Computed values

We ran HSE06 hybrid DFT on chalcopyrite CdSnAs2 (space group I-42d) (temperature: 300) (remark: k-mesh untested) and found that its lattice thermal conductivity in its best direction at 300 K by the Boltzmann equation in HSE06 is 9.45 W/(m K), its mean lattice thermal conductivity with one isotope of each element at 300 K by the Boltzmann equation in HSE06 is 9.52 W/(m K), its lattice thermal conductivity along a at 300 K by the Boltzmann equation in HSE06 is 9.38 W/(m K), its lattice thermal conductivity along b at 300 K by the Boltzmann equation in HSE06 is 9.38 W/(m K) and its lattice thermal conductivity along c at 300 K by the Boltzmann equation in HSE06 is 9.45 W/(m K). In experiments on it, the thermal conductivity is 4 W/(m K) (298 K) and the thermal conductivity is 4 W/(m K) (chalcopyrite, 300 K).

When orthorhombic SrAl₂S₄ (space group Cccm) is calculated with HSE06 hybrid DFT, the complexity factor of the holes in HSE06 is 4.5, the hole mass in HSE06, in the lightest direction is 0.61 mₑ, the hole mass in HSE06, in the heaviest direction is 1.98 mₑ, the least vertical distance from the holes' band to the next, near its edge, in HSE06 is 0.00 eV, the assured complexity factor of the holes in HSE06 is 3.1 and the assured density-of-states mass of the holes in HSE06 is 2.33 mₑ.

We ran r²SCAN, with HSE06's ε∞ on Mn2InMo3Se8 (space group R-3m) and found that its highest vibration at Γ, with the longitudinal shift is 253 cm⁻¹ and its largest principal refractive index is 2.90.

We ran Meep, on r²SCAN+D4 on rhombohedral Sb₄Se₂S (space group R-3m) and found that its wire-grid extinction ratio at 193 nm is 8.1 dB and its wire-grid transmittance at 193 nm is 23 %.

When triclinic CuZnW₂O₈ (space group P1) is calculated with r2SCAN meta-GGA, the volume is 11.0 Å³/atom.

We ran HSE06 hybrid DFT on tetragonal MgBeSi₂Sb₄ (space group I-4) and found that its magnetic moment is 0.00 μB/atom.

When monoclinic Ca₂VN₃ (space group C2/c) is calculated with r2SCAN meta-GGA, the volume is 14.0 Å³/atom. Measurements on Ca2VN3 (C2/c) find a volume of 14.09 Å³/atom (293 K, diffraction).

We ran HSE06 hybrid DFT on tetragonal BeZnSi₂As₄ (space group I-4) and found that its calculated least direct gap is 1.76 eV and its calculated band gap with spin-orbit coupling is 1.65 eV.

When tetragonal spinel CuCr₂O₄ is calculated with HSE06, on the structure from r²SCAN+U, of the electrons alone, at long wavelengths, the birefringence is 0.065 and the refractive index is 2.316.

We ran r²SCAN+U on tetragonal Sr₃FeMoO₇ (space group I4mm) and found that its formation energy is -2.64 eV/atom.

When CuZn2GaTe4 (space group I-42m) is calculated with HISS, the calculated band gap by HISS is 2.06 eV and the calculated excess of the least direct gap over the band gap by HISS is 0.08 eV.

We ran r2SCAN meta-GGA on the (32-54) rhombohedral Ba₃Cr₂S₆ surface (space group R-3c) and found that its surface energy is 0.65 J/m2.

When β2-Na₂ThF₆ (gap: HSE06, wavelength: 150, thickness: 500) is calculated with r²SCAN with independent particles and HSE06's gap, where absorption reaches 1 per μm (remark: by direct transitions alone, 0.16 eV above the indirect gap), the photon energy at which absorption reaches 1 per μm is 9.24 eV.

We ran r2SCAN meta-GGA on orthorhombic Sr₃Ga₂O₆ (space group Cmce) and found that its density is 4.84 g/cm³, its energy above competing phases is 121 meV/atom and its cohesive energy is 5.07 eV/atom.

When rock salt ScAs is calculated with r2SCAN meta-GGA, the spin polarisation of the current, negative for the minority spin is 0.00 %, the lowest plasma frequency of any direction is 2.62 eV, the highest plasma frequency of any direction is 2.62 eV, the resistivity times mean free path is 52.2 10⁻¹⁶ Ω m², the resistivity times mean free path, along the best axis is 52.2 10⁻¹⁶ Ω m² and the resistivity times mean free path, along the worst axis is 52.2 10⁻¹⁶ Ω m².

We ran r2SCAN meta-GGA on rhombohedral GaSiTe (space group R-3m) and found that its density is 4.53 g/cm³, its energy above competing phases is 28 meV/atom and its cohesive energy is 3.53 eV/atom.